First-principles data

GeHfO$_{2}$S [P4/mmm]
functional: HSE06@PBE
calculated smallest direct gap: 1.829 eV

TiGeSi$_{2}$O$_{8}$ [P3m1]
functional: SCAN
calculated smallest direct gap: 5.054 eV

rock salt lithium iodide
functional: GW (G₀W₀@PBE)
calculated smallest direct gap: 6.127 eV
measured: optical gap = 5.94 eV (lowest exciton peak)

BaMgS2 [R-3m], on the lattice of SrMgS2
functional: DFT-PBE
calculated smallest direct gap: 2.440 eV

zirconium titanium sulfide (ZrTiS$_{6}$), two-dimensional crystal
functional: DFT-PBEsol
calculated smallest direct gap: 0.544 eV

TlPbI$_{3}$ (thallium lead triiodide) [Pm$\bar{3}$m]
functional: HSEsol
calculated smallest direct gap: 1.843 eV
measured: TlPbI3 (Cmcm): band gap = 2.25 eV (single crystal)

magnesium mercury sulfide (MgHg$_{2}$S$_{3}$) [Pmn2$_{1}$]
functional: HSE06@PBE
calculated smallest direct gap: 1.205 eV

strontium cadmium arsenide (SrCd$_{2}$As$_{2}$) [P$\bar{3}$m1]
functional: HSE03
calculated smallest direct gap: 0.673 eV

Sn2Pt2S7Se [Cm]
functional: HSE06@PBE
calculated smallest direct gap: 2.170 eV

cubic PbTiO3 [Pm-3m], started as Pmmm
functional: DFT-PBEsol
calculated smallest direct gap: 1.586 eV

diamond cubic Si [Fd-3m]
functional: HSEsol
calculated smallest direct gap: 3.314 eV
measured: smallest direct gap = 3.4 eV (298 K, at Γ)

titanium molybdenum sulfide (TiMoS$_{4}$) [P$\bar{6}$m2]
functional: GFN1-xTB (tight binding)
remark: doubtful: it relaxed to a cell whose proportions differ from the given one's by over 8%
calculated smallest direct gap: 0.461 eV

magnesium cadmium zinc oxide (MgCd$_{2}$ZnO$_{4}$) [Pm], shear strain of +5.4% between the [100] and [010] directions
functional: SCAN
calculated smallest direct gap: 0.864 eV

indium gallium nitride (InGa$_{5}$N$_{6}$) [P3m1], under biaxial strain of -1.5% in the (0001) plane
functional: HSE06@PBE
calculated smallest direct gap: 1.890 eV

tetradymite-type Bi$_{2}$Se$_{2}$Te, ε = +1.6% along [11$\bar{2}$0], all other strain components zero
functional: DFT (LDA)
calculated smallest direct gap: 0.403 eV
measured: unstrained Bi2Se2Te (alloy, R-3m): band gap = 0.25 eV (ARPES at 10-80 K)

sodium calcium tin oxide (Na$_{2}$CaSnO$_{4}$) [C2/m]
functional: DFT-PBEsol
calculated smallest direct gap: 2.084 eV

PbSnSSe [R3m], shear strain of +6.75% between the [1$\bar{1}$00] and [0001] directions
functional: DFT-PBEsol
remark: doubtful: the gap is so narrow that the bands may be crossed or inverted
calculated smallest direct gap: 0.076 eV

cubic perovskite barium metatitanate, shear strain of +1.12% between the [001] and [110] directions
functional: DFT-PBEsol
calculated smallest direct gap: 1.802 eV
measured: unstrained BaTiO3 (Pm-3m): band gap = 3.41 eV (thermal gap from high-temperature equilibrium conductivity (above 600 C), conductivity minimum vs PO2)

Cu$_{2}$H$_{2}$OS [Pm], +1.6% biaxial strain parallel to (001), zero out-of-plane strain
functional: HSEsol
calculated smallest direct gap: 1.337 eV

AlTaO$_{4}$ (aluminum orthotantalate) [Cmmm], +2% biaxial strain parallel to (100), zero out-of-plane strain
functional: HSE06@PBE
calculated smallest direct gap: 3.857 eV

Ga$_{3}$PAs$_{2}$ [P3m1], uniaxially strained by -2% along [1$\bar{1}$00]
functional: optB88-vdW
calculated smallest direct gap: 0.752 eV

HfZrO$_{4}$ (hafnium zirconate) [Pc], -2.4% biaxial strain parallel to (001), zero out-of-plane strain
functional: GLLB-SC
calculated smallest direct gap: 7.393 eV

Li$_{3}$PS$_{4}$ (lithium tetrathiophosphate) [I$\bar{4}$2m], +1.5% biaxial strain parallel to (110), zero out-of-plane strain
functional: HSE06@PBE
calculated smallest direct gap: 3.866 eV

CaCH2O3Cl [C2/m], +2% biaxial strain in the (001) plane
functional: HSE06@PBE
calculated smallest direct gap: 5.442 eV